NaCl-type NdSb(100) on top of tetragonal AlInAs<sub>2</sub>(100) [zincblende (110)] by r²SCAN+rVV10 (remark: this method failed a lab check: work of separation) → work of separation W<sub>sep</sub> 0.610 J/m^2
C49 ZrSi<sub>2</sub>(001) on top of orthorhombic BaAg<sub>2</sub>(011) by r²SCAN+rVV10 → work of separation W<sub>sep</sub> 1.53 J/m^2, shortest interfacial contact distance 2.51 angstrom, contact potential V<sub>c</sub> 2.05 eV
Mo0.5W0.5Se2 on WS2 by r²SCAN+rVV10 → interlayer binding energy 17.6 meV Å⁻², van der Waals gap 3.48 angstrom, dipole-induced potential step at the interface -0.0197 eV
cubic NdSe(100) on top of cubic AlSb(110) by r²SCAN+rVV10 → shortest interfacial contact distance 3.17 angstrom, interfacial dipole shift -2.11 eV
cubic MgPd(111) on top of trigonal InSiTe<sub>3</sub>(0001) by r²SCAN+rVV10 → shortest interfacial contact distance 2.39 angstrom, interfacial dipole shift -0.302 eV
1L-Mo<sub>0.5</sub>W<sub>0.5</sub>Te<sub>2</sub>/1L-MoTeSe by r²SCAN+rVV10 with HSE06 band edges → CBO (Mo<sub>0.5</sub>W<sub>0.5</sub>Te<sub>2</sub> relative to MoTeSe) 0.468 eV
Au3Pd on amorphous ZrO2 by DFT (r2SCAN) (remark: a learned potential made the glass) → separated-electrode WF 5.20 eV, unrelaxed W<sub>ad</sub> 0.659 J/m^2
tetragonal Ga<sub>2</sub>Te<sub>5</sub>(121)/tetragonal CuInSe<sub>2</sub>(110), coincidence cell 2 by r²SCAN+rVV10 with HSE06 band edges → VBO (Ga<sub>2</sub>Te<sub>5</sub> relative to CuInSe<sub>2</sub>) -0.271 eV, CBO (Ga<sub>2</sub>Te<sub>5</sub> relative to CuInSe<sub>2</sub>) 0.483 eV
fcc Pt(111) on top of orthorhombic Ca<sub>2</sub>Ge(001) by r²SCAN+rVV10 → shortest interfacial contact distance 2.44 angstrom, interfacial dipole shift 3.10 eV
P42/nmc HfO2(001) on F-43m BN(100), fit 2 by r²SCAN+rVV10 with HSE06 band edges → VBO (HfO<sub>2</sub> relative to BN) -1.94 eV, CBO (HfO<sub>2</sub> relative to BN) -1.43 eV
half-Heusler NbFeSb(110)/cubic Ge(110), coincidence cell 3 by r²SCAN+rVV10 with HSE06 band edges → VBO (NbFeSb relative to Ge) -0.478 eV, CBO (NbFeSb relative to Ge) 0.107 eV
hexagonal CrSb(10-10) on top of cubic GaP(100) by r²SCAN+rVV10 → shortest interfacial contact distance 2.37 angstrom
trigonal Ta<sub>2</sub>C(01-11) on top of zinc-blende BeTe(110) by r²SCAN+rVV10 → shortest interfacial contact distance 1.74 angstrom, interfacial dipole shift 0.380 eV
GaN/In<sub>0.0625</sub>Al<sub>0.1875</sub>Ga<sub>0.75</sub>N heterojunction, (0001) orientation, at the in-plane lattice constant of GaN by HSE06 + spin-orbit coupling → CBO (In<sub>0.0625</sub>Al<sub>0.1875</sub>Ga<sub>0.75</sub>N relative to GaN) 0.0478 eV, calculated bandgap of GaN 3.22 eV, calculated bandgap of In<sub>0.0625</sub>Al<sub>0.1875</sub>Ga<sub>0.75</sub>N 3.31 eV
Sn/GaSb(110) metal-semiconductor junction by DFT (r2SCAN) → specific interface energy γ<sub>i</sub> 0.351 J/m^2
rhombohedral Ba<sub>3</sub>V<sub>2</sub>O<sub>8</sub> in No. 166 by hybrid DFT (HSE06) → calculated E<sub>gap</sub> 5.38 eV [expt.: band gap 3.57 eV (powder, UV-vis diffuse reflectance)]
orthorhombic LaAsTe(101) on top of monoclinic BaBiO<sub>3</sub>(010) by r²SCAN+rVV10 → work of separation W<sub>sep</sub> 1.25 J/m^2, shortest interfacial contact distance 1.96 angstrom, interfacial dipole shift -0.883 eV
monoclinic SrBi<sub>2</sub>O<sub>4</sub>(100)/tetragonal HfO<sub>2</sub>(100) by r²SCAN+rVV10 with HSE06 band edges → VBO (SrBi<sub>2</sub>O<sub>4</sub> relative to HfO<sub>2</sub>) 0.516 eV, CBO (SrBi<sub>2</sub>O<sub>4</sub> relative to HfO<sub>2</sub>) -2.26 eV
hexagonal YGa<sub>2</sub>(0001) on top of trigonal HfS<sub>2</sub>(0001) by r²SCAN+rVV10 → shortest interfacial contact distance 2.57 angstrom, interfacial dipole shift -1.60 eV
monolayer arsenene on Pt(100) by r²SCAN+rVV10 (remark: the sheet didn't stay whole) → work per unit area to rigidly separate the interface 2.26 J/m^2, equilibrium interlayer distance d<sub>eq</sub> 2.13 angstrom, contact work function 5.82 eV, vacuum-level shift ΔE<sub>vac</sub> upon sheet adsorption -1.12 eV
scheelite CaWO<sub>4</sub>(001) on top of cubic BaTe(100) by r²SCAN+rVV10 → work of separation W<sub>sep</sub> 0.665 J/m^2, shortest interfacial contact distance 2.88 angstrom, interfacial dipole shift 0.202 eV
1L-MoSe<sub>2</sub>/1L-ZrSe<sub>2</sub> by r²SCAN+rVV10 with HSE06 band edges (remark: this method failed a lab check: barrier for holes) → VBO (ZrSe<sub>2</sub> relative to MoSe<sub>2</sub>) -0.332 eV
trigonal SrMg<sub>2</sub>Bi<sub>2</sub>(10-11)/SiO<sub>2</sub>(101) [I-42d] by r²SCAN+rVV10 with HSE06 band edges → VBO (SrMg<sub>2</sub>Bi<sub>2</sub> relative to SiO<sub>2</sub>) 5.99 eV, CBO (SrMg<sub>2</sub>Bi<sub>2</sub> relative to SiO<sub>2</sub>) -1.27 eV
Ca(OH)2 on PtS2 by r²SCAN+rVV10 with HSE06 band edges → CBO (Ca(OH)<sub>2</sub> relative to PtS<sub>2</sub>) 3.20 eV
rhombohedral Bi<sub>4</sub>Se<sub>3</sub>(0001) on top of trigonal MgCl<sub>2</sub>(0001) by r²SCAN+rVV10 (remark: this method failed a lab check: work of separation) → work of separation W<sub>sep</sub> 0.176 J/m^2
Au(111)/zircon-structured ZrSiO<sub>4</sub>(101) by r²SCAN+rVV10 → interlayer distance at the interface 2.56 angstrom
cubic CaF<sub>2</sub>(111) on top of trigonal CaZn<sub>2</sub>P<sub>2</sub>(0001) by r²SCAN+rVV10 → work of separation W<sub>sep</sub> 0.974 J/m^2, shortest interfacial contact distance 2.11 angstrom, interfacial dipole shift -1.11 eV
1L-SnS<sub>2</sub>/1L-BiOBr by r²SCAN+rVV10 with HSE06 band edges (remark: this method failed a lab check: barrier for holes) → VBO (BiOBr relative to SnS<sub>2</sub>) -0.557 eV
tetragonal Bi<sub>2</sub>OS<sub>2</sub>(001)/tetragonal SrHCl(001) by r²SCAN+rVV10 with HSE06 band edges → VBO (Bi<sub>2</sub>OS<sub>2</sub> relative to SrHCl) 1.11 eV, CBO (Bi<sub>2</sub>OS<sub>2</sub> relative to SrHCl) -2.99 eV
1L-GeS/1L-BiOI by r²SCAN+rVV10 with HSE06 band edges (remark: this method failed a lab check: barrier for holes) → VBO (BiOI relative to GeS) -1.31 eV
orthorhombic TiGe<sub>2</sub>(010) on top of rhombohedral Ga<sub>2</sub>O<sub>3</sub>(0001) by r²SCAN+rVV10 → shortest interfacial contact distance 2.20 angstrom, interfacial dipole shift 0.375 eV
F-43m BAs(110) on Pna21 ZnSiN2(010) by r²SCAN+rVV10 with HSE06 band edges → VBO (BAs relative to ZnSiN<sub>2</sub>) 2.29 eV, CBO (BAs relative to ZnSiN<sub>2</sub>) -0.835 eV